Calculated properties

| Compound | Symmetry | Theory | Remark | Formation energy per atom [eV/atom] | experimental value |
|---|---|---|---|---|---|
| VRu5 | Cmmm | MACE-MPA-0 (machine-learned potential) | - | 0.00 | - |
| RuCo2Ni | Cm | BLYP | doubtful: it includes the strain energy of another functional's geometry | 0.19 | - |
| LiAgSn2Te2F2 | P-4m2 | LDA | - | -1.11 | - |
| Pu3Cd | P4mm | PBEsol | doubtful | -0.20 | - |
| Al4P2AsSb | P3m1 | r2SCAN | - | -0.53 | - |
| HgAlSbS | R3m | LDA | doubtful: it includes the strain energy of another functional's geometry | -0.32 | - |
| C6H28N6S6Si2 | P-1 | MACE-MPA-0 (machine-learned potential) | - | -0.44 | - |
| K2AgF3 | P-3m1 | RPA@r2SCAN | - | -2.28 | - |
| platinum dialuminide (PtAl2) | I4/mmm | SCAN | - | -0.93 | PtAl2 (Fm-3m): formation enthalpy = -252 kJ/mol (quoted from the de Boer and Pretorius compilations) |
| CrV2CN2 | I4/mmm | PBEsol | not the ground state | -0.74 | - |
| copper aluminum sulfide (CuAlS2) | P42/m | PBEsol | - | -0.67 | - |
| YSc3In2N6 | Amm2 | r2SCAN | - | -1.37 | - |
| NbPtS3Se | P3m1 | vdW-DF | doubtful: it includes the strain energy of another functional's geometry | -0.72 | - |
| NaLaPb2O6 | P4/mmm | MACE-MPA-0 (machine-learned potential) | - | -1.69 | - |
| Cr2FeGaN | P4/mmm | PBEsol | - | -0.36 | - |
| Al6S2OSe6 | Imm2 | r2SCAN | - | -1.27 | - |
| Ba2SrZr2TiO9 | P-3m1 | SevenNet-0 (machine-learned potential) | - | -3.21 | - |
| C14H10N4 | P-1 | rVV10 | - | 0.02 | - |
| Cd2Mg5S4Se3 | R3m | MS1 | doubtful: it includes the strain energy of another functional's geometry | -1.22 | - |
| Pb2NbSnO6 | P4/mmm | SevenNet-l3i5 (machine-learned potential) | - | -1.64 | - |
| Pb2MgSi2O7 | P-421m | HSE06 | doubtful: it includes the strain energy of another functional's geometry | -2.38 | - |
| Ga2Al4N3P3 | Cm | PBEsol+D3 | doubtful: it includes the strain energy of another functional's geometry | -0.65 | - |
| CsHg2P | I41/amd | MACE-MPA-0 (machine-learned potential) | doubtful: it relaxed to a cell whose proportions differ from the given one's by over 8% | 0.06 | - |
| Fe2BiO | I41/amd | SOGGA11 | doubtful: it includes the strain energy of another functional's geometry | -0.19 | - |